According to DFT-PBEsol, Ba2SbNbO6 [P4/mmm] has a calculated band gap of 0.00 eV. At the HSE06@PBE level, trigonal GaAlN2 [P3m1] shows a calculated band gap of 4.22 eV. According to TPSS, alpha-tungstic oxide [P4/ncc] has a calculated band gap of 1.22 eV. As measured, WO3 (monoclinic, P21/c) has a band gap of 2.8 eV. At the DFT (LDA) level, rhombohedral Ge2ZrSnO6 [R3m] ((10-10) in-plane biaxial strain of +2%, no out-of-plane cell relaxation) shows a calculated band gap of 2.08 eV. According to AM05, monoclinic LiNiP2O7 [C2] has a calculated band gap of 0.00 eV. At the HSE06@PBE level, trigonal InGa3Te4 [P3m1] shows a calculated band gap of 0.68 eV. At the PBE0@PBE level, NaBiHf2O6 [P4/mmm] shows a calculated band gap of 4.19 eV. According to DFT-PBEsol, a free-standing 2D crystal of Sn4S5Se3 (biaxially strained in plane by +4.8%) has a calculated band gap of 1.12 eV. At the DFT-HSE06 level, B1 strontium monoselenide shows a calculated band gap of 3.03 eV. Experiment gives it a band gap of 3.81 eV (single crystal, optical spectra). At the DFT-PBEsol level, monoclinic hafnium zirconate [Pc] (+1% isotropic strain within the (010) plane) shows a calculated band gap of 3.79 eV. At the PBE+D3(BJ) level, hcp zinc metal (-1% strain applied along the [0001] axis) shows a calculated band gap of 0.00 eV. Experiment gives unstrained Zn (P63/mmc) a band gap of 0 eV (a metal, no gap). According to WC, monoclinic ZrPt3Si4 [Pm] (-1.5% isotropic strain within the (001) plane) has a calculated band gap of 0.00 eV.